Simulation summary

Crystal & Space group & System & Method & Remark & Result & expt. \\
\hline
orthorhombic gold & #63 & under +0.8% of biaxial strain in the (11-20) plane & WC+SOC & doubtful & density of states within about 0.4 eV of the Fermi energy 0.317 states/eV per atom & - \\
wurtzite InP & P63mc & (10-10) surface, 3.6 Å film & DFT (LDA) & - & γ_surf 0.58 J/m^2 & InP (F-43m): surface energy 0.86 J/m² (single crystal, (110) face, indentation bend fracture) \\
indium monoantimonide-I & - & - & DFT-PBE & doubtful & G_Hill 16.45 GPa; Hill-averaged Young's modulus 43.00 GPa; elastic stiffness constant C11 52.73 GPa; elastic stiffness constant C12 29.41 GPa; elastic stiffness constant C44 20.72 GPa; Poisson's ratio from the Hill-averaged bulk and shear moduli 0.307 & shear modulus 24.2 GPa (zincblende, isotropic polycrystal average), Young's modulus 61.9 GPa (zincblende, isotropic polycrystal average), C11 67.17 GPa (zincblende, single crystal, 298 K), C12 36.7 GPa (single crystal, 298 K, adiabatic), C44 31 GPa, Poisson's ratio 0.298 (isotropic average of measured elastic constants) \\
tetragonal ordered Ba0.5Sr0.5HfO3 & #121 & - & DFT-PBE & - & calculated band gap 4.04 eV & - \\